DFT results

cadmium telluride (CdTe) (under biaxial strain of -1% in the (111) plane) was studied in PBE, where its theoretical Eg equals 0.59 eV. When unstrained CdTe (zinc blende, F-43m) is measured, the band gap is 1.5 eV.
orthorhombic Al2In4P5As [Pmm2, orthorhombic] was studied in PBE, where its theoretical Eg equals 1.14 eV.
Within HSE06@PBE, monoclinic TaLaPb2O6 [C2/m, monoclinic] is found to have a theoretical Eg of 2.89 eV.
Within LDA, trigonal Zn3SSeTe [P3m1, trigonal] (under biaxial strain of +0.75% in the (0001) plane) is found to have a theoretical Eg of 0.18 eV.
Within HSE06@PBE, tetragonal perovskite potassium niobate (-1% [100] uniaxial strain) is found to have a theoretical Eg of 3.52 eV.
Within PBE, cubic Ga4ZnMgO8 [F-43m, cubic] is found to have a theoretical Eg of 2.94 eV. In experiments on Zn0.5Mg0.5Ga2O4 (alloy, spinel, Fd-3m), the optical gap is 4.75 eV (single crystal, optical absorption).
Within r2SCAN+D3(BJ), tetragonal Bi2OSe2 [P4/nmm, tetragonal] is found to have a theoretical Eg of 0.96 eV.
Within PBEsol, orthorhombic Al2InAs2Sb [Imm2, orthorhombic] is found to have a theoretical Eg of 0.53 eV.
Within GW (G0W0@PBE), GaAl2As3 [P3m1] is found to have a theoretical Eg of 1.86 eV.
tetragonal magnesium tantalate (MgTa2O6) [P42/mnm, tetragonal] was studied in r²SCAN, where its theoretical Eg equals 3.39 eV. Experiment gives it a band gap of 4.28 eV (absorption edge in optical transmission).
monoclinic SnSSe [C2/m, monoclinic] (-2.25% [010] uniaxial strain) was studied in HSE06@PBE, where its theoretical Eg equals 1.31 eV. When SnSSe (alloy, P-3m1) is measured, the band gap is 1.59 eV (nanostructure, diffuse reflectance).
rhombohedral HgSr2B2O6 [R-3m, rhombohedral] (lattice parameters set to Ba2HgB2O6 values) was studied in mBJ, where its theoretical Eg equals 3.09 eV.
Within PBE0@PBE, cubic HfZrCaPbO6 [F-43m, cubic] is found to have a theoretical Eg of 5.19 eV.
Within GW (G0W0@PBE), rhombohedral strontium cyanamide (SrCN2) [R-3m, rhombohedral] (lattice parameters set to CaCN2 values) is found to have a theoretical Eg of 5.27 eV.
Within PBEsol, rhombohedral BiRuSc2O6 [R3, rhombohedral] (ε_biax = +1.5% in the (0001) plane, all other strains zero) is found to have a theoretical Eg of 0.00 eV.
orthorhombic indium monosulfide was studied in GW (G0W0@PBEsol), where its theoretical Eg equals 1.53 eV. As measured, it has a band gap of 1.9 eV (single crystal, 300 K, optical measurements).
Within r²SCAN, trigonal Ni3IrSi2 [P-3m1, trigonal] is found to have a theoretical Eg of 0.00 eV.
Within r²SCAN, Sn3Si7 [R3m] (-0.8% biaxial strain in the (0001) plane) is found to have a theoretical Eg of 0.26 eV.
orthorhombic Al8SrBa [Cmmm, orthorhombic] was studied in HSE06, where its theoretical Eg equals 0.00 eV.
Within AM05, CsPbCl3 [R3m] (+1% biaxial strain in the (0001) plane) is found to have a theoretical Eg of 1.88 eV.
Ga2AsBr [R3m] (-1% biaxial strain in the (0001) plane) was studied in PBE+SOC, where its theoretical Eg equals 1.01 eV.
tetragonal Hf2SrBaO6 [P4/mmm, tetragonal] (+0.5% [001] uniaxial strain) was studied in PBE, where its theoretical Eg equals 3.64 eV.
Within PBEsol, TiWCN [R3m] (at 12 GPa) is found to have a theoretical Eg of 0.00 eV.
monoclinic Li6S2HBr [C2, monoclinic] (lattice parameters set to Li6S2HI values) was studied in PBEsol, where its theoretical Eg equals 3.14 eV.
orthorhombic SbTaO4 [Cmmm, orthorhombic] was studied in PBE, where its theoretical Eg equals 0.81 eV. Experimentally, SbTaO4 (phase not stated) has a band gap of 3.7 eV (powder).
Within r²SCAN, CdZnO2 [P4/mmm] is found to have a theoretical Eg of 0.00 eV.
Within PBE+D3, trigonal GaIn3Te2Se2 [P3m1, trigonal] (remark: doubtful: the gap is so narrow that the bands may be crossed or inverted) is found to have a theoretical Eg of 0.13 eV.
Within HSE06@PBE, cubic Zr5SnN8 [F-43m, cubic] is found to have a theoretical Eg of 2.05 eV.
Within HSE06@PBE, monoclinic Ga5InAs6 [Cm, monoclinic] is found to have a theoretical Eg of 0.95 eV.
trigonal Ge3SSeTe [P3m1, trigonal] was studied in PBEsol, where its theoretical Eg equals 0.34 eV.
Within HSE06@PBE, a sheet of Bi2Se3 is found to have a theoretical Eg of 1.38 eV.
orthorhombic Y3LaN4 [Cmmm, orthorhombic] (under biaxial strain of -1% in the (001) plane) was studied in WC, where its theoretical Eg equals 0.00 eV.